Simulation summary

## Rb2Au2HfS4 (C222)
r2SCAN meta-GGA results
volume per atom: 26.8 Å^3/atom

## TaC (No. 63)
r2SCAN meta-GGA results
electronic DOS in a window of about ±0.2 eV centered on the Fermi energy: 0.253 states/eV per atom
Fermi-surface average of vF: 7.642 10⁵ m/s
intraband plasma frequency ωp (isotropic average): 5.683 eV
mean ρ0 × λ over crystal directions: 12.11 10⁻¹⁶ Ω m²
experiment: TaC (Fm-3m): plasma energy 7.9 eV (fit to optical phase data)

## Ta2W3Mo4 (No. 164)
DFT (PBEsol) results
compression modulus: 279 GPa

## Mg2AuAg (No. 225), input structure in space group I4/mmm
DFT (PBEsol) results
electronic DOS in a window of about ±0.2 eV centered on the Fermi energy: 0.274 states/eV per atom
Fermi-surface average of vF: 12.54 10⁵ m/s
intraband plasma frequency ωp (isotropic average): 8.222 eV
mean ρ0 × λ over crystal directions: 9.546 10⁻¹⁶ Ω m²
total energy with respect to the Fm-3m structure: -2.21 meV per atom